Calculations on CsLu7Se11 (Cmce) with revPBE yield a ΔHf of -1.75 eV atom⁻¹.
With revTPSS, we obtain for hydrogen trititanate (C2/m, no. 12) an atomic volume of 11.9 A^3/atom. In the lab, Ti3O5(OH)2 (C2/m) shows a volume of 11.31 Å³/atom (300 K, diffraction).
Calculations on Pd2ZrGa (Fm-3m, no. 225) with rVV10 yield a length of lattice vector a of 6.506 Å. In experiments on it, a = 6.375 Å (polycrystal, powder XRD).
Calculations on rutile-type ruthenium dioxide with HSE06+D3 (remark: the highest of several in any direction) yield a wavenumber of the LO mode at the zone centre of 810 cm^-1.
Calculations on Mg3Al2Si3O12 (Ia-3d) with AM05 yield an orientation-averaged shear modulus G of 86.1 GPa, an isotropic Young's modulus of 219 GPa, an isotropic Poisson ratio ν of 0.273, a C11 of 278 GPa, a C12 of 103 GPa and a C13 of 103 GPa. Experiment gives it a shear modulus of 92 GPa (pyrope garnet), a Poisson's ratio of 0.28 (pyrope garnet), a C11 of 296 GPa (pyrope, single crystal, 298 K, adiabatic) and a C12 of 111.1 GPa (pyrope, garnet, single crystal, 298 K).
With LC-ωPBE, we obtain for zinc tungstate (P2/c, no. 13) (geometry optimized with r2SCAN) a calculated energy gap of 9.75 eV.
Calculations on sodium tungstate (Fd-3m, no. 227) with HSE06 yield a length of lattice vector a of 9.161 Å. Experimentally, it has a = 9.108 Å (spinel).
With HSE06+D3, we obtain for Bi4O3(BO3)2 (P21/c) a ΔHf of -1.67 eV atom⁻¹.